Computed values

Q: What does DFT (r2SCAN) give for Ni3Pd3AgBi (Amm2)?
A: The Poisson's ratio (Hill average) is 0.369, the longitudinal speed of sound in a polycrystal is 4.281 km/s, the transverse speed of sound in a polycrystal is 1.949 km/s and the elastic Debye temperature is 266.9 K.

Task: estimate the DFT (r2SCAN) result for neutral interstitial C (C$_{i}$) in IrCu$_{8}$ intermetallic (I4/mmm) (supercell of 27 atoms).
Answer: density of states within about 0.4 eV of the Fermi level 0.290 states/eV per atom

Q: What does DFT (r2SCAN) give for neutral interstitial O (O$_{i}$) in rubidium sodium selenide (RbNaSe) (P4/nmm) (24-site supercell, all Δμ = 0 relative to the elemental phases)?
A: The formation energy is -1.0 eV.

Q: What does DFT (r2SCAN) give for a neutral Se vacancy (site 4 of 4) in NbWS2Se2 (P3m1) (48-atom cell, from the pure elements) (remark: doubtful: it includes the strain energy of another functional's geometry)?
A: The formation energy is 1.9 eV.

Task: estimate the hybrid DFT (HSE06) result for Ta on the Y site (Ta$_{Y}$) (site 1 of 3) in Y$_{5}$Ag intermetallic (P4/mmm) (site fraction 1/20).
Answer: density of states within about 0.4 eV of the Fermi level 1.034 states/eV per atom

Task: estimate the DFT (r2SCAN) result for Rh on the Co site (Rh$_{Co}$) in HfIrCoIn intermetallic (F-43m) (site fraction 1/8).
Answer: substitution energy -1.1 eV

Task: estimate the DFT (r2SCAN) result for a thin (100)-oriented layer of Rh$_{4}$Ni$_{5}$ intermetallic (thickness ≈ 8 Å, indexed as {110} in the underlying cubic cell, Pt substituted for the outermost Ni).
Answer: density of states within about 0.2 eV of the Fermi level 1.095 states/eV per atom, spin polarisation near the Fermi level -42.23 % and largest spin moment on one atom 1.176 μB

Q: What does DFT (LDA) give for a neutral In self-interstitial (In$_{i}$) in molybdenum zinc indium fluoride (MoZnInF$_{6}$) (P312) (supercell of 27 atoms) (remark: doubtful: the moment doesn't fit the electron count, so bands are partly filled on this k-mesh)?
A: The calculated widest gap near the Fermi level is 1.024 eV and the calculated gap between filled and empty levels is 0.000 eV.

In experiments on bulk PdTe (P63/mmc), the band gap is 0 eV (a metal, no gap).
Task: estimate the vdW-DF-cx result for the (11-20) facet of palladium monotelluride (R3m) (22.1 Å thin film).
Answer: calculated band gap 0.0 eV

Q: What does DFT (LDA) give for a neutral Ni antisite on the In site (Ni$_{In}$) (11-fold site) in Sc$_{3}$Ni$_{2}$In$_{4}$ intermetallic (P-6) (supercell of 27 atoms)?
A: The density of states within about 0.4 eV of the Fermi level is 0.547 states/eV per atom.

Q: What does BEEF-vdW give for RbKAg2Cl6 (P-1)?
A: The formation energy is -1.2 eV per atom.

Task: estimate the optB86b-vdW result for Sb on the In site (Sb$_{In}$) in Cu3Au-type Ni$_{3}$In (site fraction 1/8).
Answer: density of states within about 0.4 eV of the Fermi level 1.103 states/eV per atom, net spin moment of the cell 4.23 μB and largest spin moment on one atom 0.202 μB

Q: What does PET-OMat-S (machine-learned potential) give for the (001) facet of Zr$_{2}$Pd$_{2}$Au intermetallic (Cmcm) (7.3 Å thin film)?
A: The surface energy is 1.3 J/m².

Task: estimate the DFT (LDA) result for Pb$_{3}$S$_{2}$Te (C2/c) (remark: doubtful).
Answer: electron effective mass 0.13 electron masses

Q: What does SOGGA give for a neutral Te monovacancy (V$_{Te}$) (next to 3 Hf) in a sheet of hafnium titanium telluride (Hf$_{2}$TiTe$_{6}$) (supercell of 27 atoms)?
A: The density of states within about 0.4 eV of the Fermi level is 0.527 states/eV per atom.

Q: What does hybrid DFT (HSE06) give for the (100) surface of MnAlSi (P4/nmm) (9.5 Å film) (remark: doubtful)?
A: The work function is 4.6 eV.

Q: What does DFT (LDA) give for a neutral As self-interstitial (As$_{i}$) in Ga$_{3}$Al$_{3}$As$_{2}$Sb$_{4}$ (Pmm2) (supercell of 24 atoms)?
A: The calculated gap between filled and empty levels is 0.000 eV.

Task: estimate the AM05 result for neutral interstitial H (H$_{i}$) in BaGa$_{3}$Al$_{4}$ intermetallic (P4/mmm) (32-site supercell, all Δμ = 0 relative to the elemental phases) (remark: doubtful: it includes the strain energy of another functional's geometry).
Answer: formation energy 0.4 eV

Q: What does hybrid DFT (HSE06) give for the (010) facet of PtAuAg$_{2}$ intermetallic (C2/m) (7.1 Å thin film)?
A: The work function is 4.5 eV.

As measured, V3Sn (Pm-3n) has a volume of 15.39 Å³/atom (diffraction).
Task: estimate the DFT (PBEsol) result for A15 V$_{3}$Sn.
Answer: volume 15 Å³ per atom

Q: What does vdW-DF2 give for IrSn$_{2}$Pb$_{2}$ intermetallic (Pnc2)?
A: The formation energy is 0.1 eV per atom.

Task: estimate the BEEF-vdW result for the (100) surface of Ti7Rh (Immm) (7.7 Å film) (remark: doubtful: it includes the strain energy of another functional's geometry).
Answer: surface energy 2.0 J/m²

Q: What does hybrid DFT (HSE06) give for Ni$_{2}$AuCu intermetallic (P4mm) (remark: doubtful: the run may have ended in a false, metastable or unconverged electronic or spin state)?
A: The density of states within about 0.2 eV of the Fermi level is 0.355 states/eV per atom, the spin polarisation near the Fermi level is -42.45 % and the largest spin moment on one atom is 1.048 μB.

Task: estimate the DFT (r2SCAN) result for a neutral Ni antisite on the Ag site (Ni$_{Ag}$) (site 1 of 2) in Ag$_{3}$Ni$_{3}$TeO$_{8}$ (C2/m) (supercell of 30 atoms).
Answer: density of states within about 0.4 eV of the Fermi level 0.183 states/eV per atom, net spin moment of the cell 13 μB and largest spin moment on one atom 1.677 μB